First-principles data

| Crystal | Space group | Case | Theory | Remark | Result | lab value |
|---|---|---|---|---|---|---|
| PtSSe | - | ultrathin sheet, parallel-stacked bilayer, Se on top of Pt | PBE+D3(BJ) | doubtful | valence band maximum below the vacuum level 6.09 eV | - |
| monoclinic HfZrCoP | Pm | m/n superlattice, m = 1, n = 1 | DFT-PBE | - | near-Fermi-level density of states (DOS, window half-width ≈ 0.4 eV) 0.795 states/eV per atom | - |
| NbSe2 | - | ultrathin sheet, bilayer, one layer rotated by 180°, Se directly above Nb | DFT (LDA) | - | E_vac − E_F 5.83 eV | - |
| trigonal CdHgO2 | P3m1 | - | DFT-PBEsol | - | crystal density 8.549 g/cc; ⟨d_NN⟩ 2.207 angstrom; unit-cell parameter a 3.685 angstrom; unit cell dimension c 5.699 angstrom; average distance d_avg from Cd to the 4 nearest atoms 2.198 angstrom | - |
| orthorhombic Sc2InN3 | Immm | - | DFT-PBE | - | unit-cell parameter a 3.248 angstrom; lattice parameter b 4.580 angstrom; unit cell dimension c 9.671 angstrom; crystal density 5.696 g/cc; ⟨d_NN⟩ 2.244 angstrom; average distance d_avg from In to the 6 nearest atoms 2.332 angstrom | - |
| trigonal AlBNP | P3m1 | - | DFT-PBEsol | - | conduction-band effective mass 0.42 m₀ | - |
| HgZnTeSe | R3m | - | SevenNet-l3i5 (machine-learned potential) | - | E_f -0.33 eV atom⁻¹ | - |
| orthorhombic In3AlPNSb2 | Pmm2 | m/n superlattice, m = 1, n = 1 | DFT-PBEsol | - | near-Fermi-level density of states (DOS, window half-width ≈ 0.4 eV) 0.288 states/eV per atom | - |
| monoclinic PdNiSiGe | Pm | m/n superlattice, m = 1, n = 1 | MACE-MPA-0 (machine-learned potential) | - | G_VRH 56.39 GPa; polycrystalline Young's modulus (Hill) 148.8 GPa; highest zone-center phonon frequency of the computed cell 348.7 cm⁻¹ | - |
| trigonal Ag2AlGaTe4 | P3m1 | m/n superlattice, m = 1, n = 1 | DFT-PBEsol | - | E_f -0.16 eV atom⁻¹ | - |
| SrPbPI | - | ultrathin sheet, parallel-stacked bilayer, Pb on top of Sr | DFT-PBE | doubtful | E_vac − E_F 6.08 eV | - |
| hexagonal ZrN | P6_3/mmc | - | DFT-r2SCAN | - | V/N 12.1 Å³ per atom | ZrN (Fm-3m): volume 11.99 Å³/atom (diffraction) |
| Ga2SeS | - | ultrathin sheet | PBE+D3(BJ) | - | computed bandgap 2.26 eV | - |
| trigonal AgGaSTe | P3m1 | - | PET-OMat-S (machine-learned potential) | - | elastic constant C11 72.47 GPa; elastic constant C12 57.32 GPa; elastic constant C13 44.42 GPa; elastic constant C33 84.98 GPa; elastic constant C44 -15.70 GPa; highest zone-center phonon frequency of the computed cell 217.1 cm⁻¹ | - |
| Gd2LaYO6 | P3m1 | 1 + 1 superlattice | SevenNet-l3i5 (machine-learned potential) | - | V/N 14.9 Å³ per atom | - |
| orthorhombic TiVSi2 | Immm | - | DFT-PBEsol | - | V/N 13.5 Å³ per atom | - |